Task: estimate the PBEsol result for silicon-site platinum (Pt_Si) in cubic perovskite SrSiO₃ (1 out of 8).
Answer: substitutional energy 7.59 eV

Q: What does PBEsol give for Al₃ZnSr₂ (Cm)?
A: The B0 is 46 GPa.

Q: What does N12 give for an atomically thin sheet of Pt₃Ta₂S₂Se₈ (C2/m) (1 layer thick) (remark: doubtful: it includes the strain energy of another functional's geometry)?
A: The ΔEf is -0.48 eV/atom.

Task: estimate the optPBE-vdW result for the neutral oxygen vacancy (V_O) (next to 4 Y) in Ni₂Y₂O₇ (Fd-3m) (44-atom supercell) (remark: doubtful: the moment doesn't fit the electron count, so bands are partly filled on this k-mesh).
Answer: total magnetization of the cell 1.391 Bohr magnetons and largest local magnetic moment (spin contribution) 0.101 Bohr magnetons

Q: What does HSE06 give for V₂Mg₃O₈ (R-3m)?
A: The ΔEf is -2.58 eV/atom.

Task: estimate the HSE06 result for the (11-20) surface of La2PdAgGe2 (P-6m2) (11.0 Å film).
Answer: average DOS within approximately ±0.2 eV of the Fermi level 0.542 states/eV per atom

Task: estimate the r2SCAN result for the (110) surface of Al₄Ni₂PtCo (P4mm) (film 4.1 angstroms in thickness).
Answer: average nearest-neighbour interatomic distance 2.469 Å, film thickness measured between the outermost atomic centers 2.249 Å and shortest nearest-neighbor distance 2.419 Å

Task: estimate the r2SCAN result for the (001) surface of ZrZn₂F₈ (C2/m) (film 12.8 angstroms in thickness).
Answer: E_vac − E_CBM 3.23 eV

Task: estimate the LDA result for germanium-site nickel (Ni_Ge) in Sc₃GeTe₂ (C2/c) (1 out of 6) (remark: doubtful: it includes the strain energy of another functional's geometry).
Answer: substitutional energy 2.24 eV

Q: What does r2SCAN give for the (11-20) surface of MoTa₂Ti₆ (P-3) (film 15.7 angstroms in thickness)?
A: The surface energy γ is 2.24 J/m^2.

Q: What does PBEsol give for the (110) surface of Mn₅Ta₄Ti (P4/mmm) (film 4.3 angstroms in thickness)?
A: The net spin moment is 0.47 Bohr magnetons per atom.

Q: What does AK13 give for the neutral aluminum vacancy (V_Al) in Al₂B₅N₇ (Cm) (70-atom supercell)?
A: The total magnetization of the cell is 3 Bohr magnetons and the largest local magnetic moment (spin contribution) is 0.638 Bohr magnetons.

Task: estimate the HSE12s result for nitrogen-site arsenic (As_N) (site 1 of 6) in Nb₄Ta₃CN₆ (P3m1) (dopant: As, 16.7%).
Answer: average DOS within approximately ±0.4 eV of the Fermi level 0.216 states/eV per atom

Task: estimate the r2SCAN result for trirutile-type Ta₂NiO₆.
Answer: largest local magnetic moment (spin contribution) 1.689 Bohr magnetons
Experiment gives it an ordered moment of 1.93 μB (tri-rutile, for Ni, 2 K, neutron powder diffraction).

Task: estimate the HSE06 result for Sn5PbSiO8 (P1) (close pair).
Answer: calculated largest energy gap near the Fermi level 2.586 eV and calculated E_LUMO − E_HOMO 2.586 eV

Task: estimate the LDA result for a (110) surface slab of IrYb (roughly 12 Å in thickness, outermost Ir sites occupied by Pd).
Answer: average DOS within approximately ±0.2 eV of the Fermi level 4.957 states/eV per atom